Simulation summary

CHGNet 0.3.0 (machine-learned potential) run on Ba2LaIrO6 (No. 12) finished: volume = 16 Å³ per atom
r²SCAN run on AuNiF6 (No. 148) finished: volume = 12 Å³ per atom
SevenNet-0 (machine-learned potential) run on HfAl2F8 (No. 12), -2% biaxial strain in the (010) plane finished: volume = 13 Å³ per atom
PBEsol run on L12 CoNi3 finished: volume = 10 Å³ per atom
PBEsol run on TaTcIrAl (No. 215) finished: volume = 15 Å³ per atom
r²SCAN+D3(BJ) run on ZrPtS4 (No. 10) finished: volume = 21 Å³ per atom
r²SCAN run on MoFeIr2 (P4/mmm) finished: volume = 14 Å³ per atom
r²SCAN run on Li4OBr2 (No. 139), +2% biaxial strain in the (110) plane finished: volume = 15 Å³ per atom
PBEsol run on Sr2HfZrP4 (No. 65), P2/m order with 62% unlike pairs finished: volume = 21 Å³ per atom
MACE-MPA-0 (machine-learned potential) run on Cu10AlSn (No. 189) finished: volume = 13 Å³ per atom
PBEsol run on AlGa3P2As2 (No. 8), at 1 GPa finished: volume = 21 Å³ per atom
r²SCAN run on Ir5Au (No. 65) finished: volume = 15 Å³ per atom
vdW-DF-cx run on Ta3Ni (No. 223) finished: volume = 16 Å³ per atom
SevenNet-0+D3(BJ) (machine-learned potential) run on Ca2ZnO3 (No. 164) finished: volume = 12 Å³ per atom
PBEsol run on ZnGa2SeTe3 (No. 1), P1 order with 42% unlike pairs finished: volume = 28 Å³ per atom
HSE06 run on UCuGa (No. 189) (remark: doubtful: it relaxed to a cell whose proportions differ from the given one's by over 8%) finished: volume = 19 Å³ per atom
SevenNet-0 (machine-learned potential) run on CoAu7 (No. 139) (remark: doubtful) finished: volume = 17 Å³ per atom
MACE-MPA-0 (machine-learned potential) run on PdAgSn (No. 129) finished: volume = 19 Å³ per atom
PET-OMAD-S (machine-learned potential) run on TiHfCN (No. 123) finished: volume = 11 Å³ per atom
r²SCAN run on Mo2IrCo5 (No. 38) finished: volume = 12 Å³ per atom
PBEsol run on Cr2Ru (No. 227) finished: volume = 12 Å³ per atom
PET-OMAD-S (machine-learned potential) run on Sn4ZnSe2Te3 (No. 160) finished: volume = 27 Å³ per atom
HSE06 run on AgIn2AsSe2 (No. 119) finished: volume = 28 Å³ per atom
HSE06 run on K3TaSeTe3 (No. 160), -1% uniaxial strain along [0001] finished: volume = 39 Å³ per atom
LDA run on Co4Fe3Ni (No. 115) (remark: doubtful) finished: volume = 10 Å³ per atom
r²SCAN run on TiTaO4 (No. 119), +1.6% biaxial strain in the (001) plane finished: volume = 13 Å³ per atom
HSE06 run on Rh2RuAl4 (No. 160), +2% biaxial strain in the (0001) plane finished: volume = 15 Å³ per atom
PBEsol run on Ag8Pb (No. 139) finished: volume = 18 Å³ per atom
r²SCAN run on o-Ni4B3, at 6 GPa finished: volume = 8 Å³ per atom [lab value: Ni4B3 (Pnma) at ambient pressure: volume = 8.36 Å³/atom (diffraction)]
MACE-MPA-0 (machine-learned potential) run on Ba3SrTaNbO9 (No. 156), +3% biaxial strain in the (0001) plane finished: volume = 17 Å³ per atom
r²SCAN run on V5Mo2 (I4/mmm) finished: volume = 14 Å³ per atom
PBEsol run on Al8PAs5Sb2 (R3m), +0.5% biaxial strain in the (11-20) plane finished: volume = 24 Å³ per atom